{"compound": "ordered Sn0.5Ge0.5AlO3", "space_group": "R3, #146", "system": "biaxially strained by +1.2% in the (0001) plane", "method": "MACE-MPA-0 (machine-learned potential)", "volume per atom [Å³ per atom]": 11}
{"compound": "YPbPS", "space_group": "P4/mmm, #123", "method": "GGA-PBE", "volume per atom [Å³ per atom]": 25}
{"compound": "PrCo6Cu3In2", "space_group": "P6_3/mmc, #194", "method": "GGA-PBE", "volume per atom [Å³ per atom]": 15}
{"compound": "HfTaNbN3", "space_group": "I4mm, #107", "method": "PET-OMat-S (machine-learned potential)", "volume per atom [Å³ per atom]": 11}
{"compound": "ZrCl4 (zirconium(IV) chloride)", "space_group": "P2/c, #13", "system": "under 8 GPa", "method": "PET-MAD-S 1.6+D3(BJ) (machine-learned potential)", "volume per atom [Å³ per atom]": 21, "experimental value": "ZrCl4 (P2/c) at ambient pressure: volume = 27.82 Å³/atom (diffraction)"}
{"compound": "CdAl", "space_group": "Fd-3m, #227", "method": "DFT-LDA", "volume per atom [Å³ per atom]": 19}
{"compound": "ordered MoSe0.25S1.75", "space_group": "Cm, #8", "system": "biaxially strained by +0.75% in the (001) plane", "method": "MACE-MPA-0+D3(BJ) (machine-learned potential)", "volume per atom [Å³ per atom]": 18}
{"compound": "AlB2P2As", "space_group": "P3m1, #156", "system": "biaxially strained by +3% in the (10-10) plane", "method": "MACE-MPA-0 (machine-learned potential)", "volume per atom [Å³ per atom]": 15}
{"compound": "Pt3IrSi4", "space_group": "Pm, #6", "method": "MACE-MPA-0 (machine-learned potential)", "volume per atom [Å³ per atom]": 15}
{"compound": "GeSi5", "space_group": "C2/m, #12", "system": "-0.5% uniaxial deformation along [001]", "method": "Tersoff (force field)", "volume per atom [Å³ per atom]": 20}
{"compound": "TaRuSi", "space_group": "Ima2, #46", "method": "SevenNet-0 (machine-learned potential)", "volume per atom [Å³ per atom]": 15}
{"compound": "ordered Mo0.75W0.25S2", "space_group": "Imm2, #44", "system": "+0.75% uniaxial deformation along [001]", "method": "MACE-MPA-0+D3(BJ) (machine-learned potential)", "volume per atom [Å³ per atom]": 18}
{"compound": "TaMoSe4", "space_group": "P-6m2", "system": "-0.75% biaxial strain in the (0001) plane", "method": "PBE+D3(BJ)", "volume per atom [Å³ per atom]": 20}
{"compound": "BaAl2ZrO6", "space_group": "R32, #155", "system": "under 8 GPa", "method": "GGA-PBE", "volume per atom [Å³ per atom]": 11}
{"compound": "FePt3Ni2", "space_group": "P2/m, #10", "system": "biaxially strained by +0.8% in the (001) plane", "method": "GGA-PBEsol", "volume per atom [Å³ per atom]": 13}
{"compound": "ordered Sn0.2Si0.8C", "space_group": "R3m, #160", "system": "under 6 GPa", "method": "r²SCAN", "volume per atom [Å³ per atom]": 11}
{"compound": "ordered W0.2Mo0.8As0.6P0.4", "space_group": "Cm, #8", "system": "biaxially strained by -2% in the (010) plane", "method": "GGA-PBE", "volume per atom [Å³ per atom]": 15}
{"compound": "RuV3O8", "space_group": "Pmmm, #47", "method": "PET-OMat-S (machine-learned potential)", "remark": "doubtful: it relaxed to a cell whose proportions differ from the given one's by over 8%", "volume per atom [Å³ per atom]": 10}
{"compound": "Al2B2N3As", "space_group": "P-6m2, #187", "method": "DFT-LDA", "volume per atom [Å³ per atom]": 13}
{"compound": "Sr2CoWS6", "space_group": "Fm-3m, #225", "system": "under 4 GPa", "method": "PET-OMat-S (machine-learned potential)", "volume per atom [Å³ per atom]": 20}
{"compound": "Al5GaP6", "space_group": "P31m, #157", "method": "GFN1-xTB (tight binding)", "volume per atom [Å³ per atom]": 22}
{"compound": "SrHF", "space_group": "F-43m", "method": "GGA-PBEsol", "volume per atom [Å³ per atom]": 16}
{"compound": "RuPtNi2", "space_group": "R-3m, #166", "method": "PET-OMat-S (machine-learned potential)", "volume per atom [Å³ per atom]": 13}
{"compound": "SnSi5C3Ge3", "space_group": "P3m1, #156", "system": "+0.5% uniaxial deformation along [0001]", "method": "PET-MAD-S 1.6 (machine-learned potential)", "volume per atom [Å³ per atom]": 16}
{"compound": "B2 CoFe", "space_group": "Pm-3m", "system": "-1% uniaxial strain along [110]", "method": "GGA-PBEsol", "volume per atom [Å³ per atom]": 11, "experimental value": "unstrained CoFe (Pm-3m): volume = 11.66 Å³/atom (diffraction)"}
{"compound": "ScTaO4", "space_group": "Cmc21", "method": "GGA-PBEsol", "volume per atom [Å³ per atom]": 13}
{"compound": "Ga2CS", "space_group": "P3m1, #156", "method": "GGA-PBE", "volume per atom [Å³ per atom]": 17}
{"compound": "cubic gallium(III) arsenide", "method": "LAK", "volume per atom [Å³ per atom]": 24, "experimental value": "volume = 22.59 Å³/atom (diffraction)"}
{"compound": "Hf2TaSiO8", "space_group": "P-4m2", "system": "at 1.5 GPa", "method": "MACE-MPA-0 (machine-learned potential)", "volume per atom [Å³ per atom]": 11}
{"compound": "ordered In0.5Ga0.5N", "space_group": "Pmn2_1, #31", "method": "GFN1-xTB (tight binding)", "volume per atom [Å³ per atom]": 15}
{"compound": "LaYAl2O6", "space_group": "R32, #155", "method": "r²SCAN", "volume per atom [Å³ per atom]": 11}
{"compound": "ordered Sn0.5Si0.5O2", "space_group": "C2, #5", "system": "+1% uniaxial deformation along [010]", "method": "GGA-PBE", "volume per atom [Å³ per atom]": 19}